Q: What does MACE-MPA-0+D3(BJ) (machine-learned potential) give for cadmium zirconate (CdZrO3) [R3c] (+1% biaxial strain in the (10-10) plane)?
A: The strain energy is 1.807 meV atom⁻¹ and the half-trace of the in-plane stress tensor (compression negative) is 2.182 GPa.

Task: estimate the PET-OMat-S (machine-learned potential) result for ScCd3C [Pm-3m].
Answer: ΔH_f 0.75 eV atom⁻¹

Q: What does r²SCAN+D3(BJ) give for MgO [Fm-3m]?
A: The VRH shear modulus G is 144.2 GPa, the E_Hill is 339.9 GPa, the C11 is 338.8 GPa, the C12 is 95.05 GPa and the C44 is 161.3 GPa.
In the lab, it shows a shear modulus of 130.2 GPa (periclase (rocksalt), 298 K, adiabatic), a Young's modulus of 300 GPa (298 K), a C11 of 289.2 GPa (rock-salt, single crystal, 293 K), a C12 of 95.36 GPa and a C44 of 156.13 GPa (single crystal, 298 K).

Q: What does SevenNet-l3i5 (machine-learned potential) give for chalcopyrite lithium indium diselenide?
A: The atomic volume is 27.2 A^3/atom.

Task: estimate the PBE0@PBE result for zinc-blende Si0.5Ge0.5 [F-43m] (-1.6% biaxial strain in the (110) plane).
Answer: calculated bandgap 1.44 eV
In experiments on Si0.5Ge0.5 (alloy, amorphous), the optical gap is 1.43 eV (film, hydrogenated a-Si,Ge:H, about 50 at.% Ge, magnetron sputtered, Tauc plot).

Q: What does DFT (LDA) give for orthorhombic bismuth nickelate?
A: The mean density of states in a window of roughly ±0.4 eV centred on E_F is 0.465 states/eV per atom.

Task: estimate the DFT (PBE) result for B2 ScAg.
Answer: mean density of states in a window of roughly ±0.2 eV centred on E_F 0.851 states/eV per atom, ⟨v_F⟩ 4.344 10⁵ m/s, polarization-averaged intraband plasma energy 4.810 eV and ρ × λ (directional average) 10.76 10⁻¹⁶ Ω m²

Q: What does PBE+D3(BJ) give for ordered InP0.5Sb0.5 [R3m]?
A: The density of states at the Fermi energy is 0.032 states/eV per atom.

Task: estimate the r²SCAN+rVV10 result for GeSb2S4 [R-3m].
Answer: ΔH_f -0.13 eV atom⁻¹

Task: estimate the DFT (r2SCAN) result for 33R-silicon carbide (+3% uniaxial strain along [11-20]).
Answer: unit-cell edge length c 82.89 Å, density ρ 3.157 g/cm³, mean nearest-neighbour distance 1.886 Å, distance from carbon to the closest atom in its first coordination shell 1.886 Å, longest center-to-vertex distance in the C coordination polyhedron 1.912 Å and average lateral strain -0.415 %
Experiment gives unstrained SiC (33R, R3m) a = 3.073, c = 82.96 Å. Experiment gives unstrained SiC (phase not stated) a density of 3.21 g/cm³ (pore-free).

Q: What does PET-MAD-S 1.6 (machine-learned potential) give for Ni2GaSb [Pmn21]?
A: The atomic volume is 15.0 A^3/atom.

Task: estimate the r²SCAN+D3(BJ)-ATM result for wurtzite gallium nitride [P63mc] (+1.5% biaxial strain in the (0001) plane, other dimensions held) (remark: without LO-TO splitting).
Answer: highest Γ-point phonon frequency 682 1/cm
When unstrained GaN (P63mc) is measured, the highest zone-centre phonon is 692 cm⁻¹ (300 K, inelastic x-ray scattering).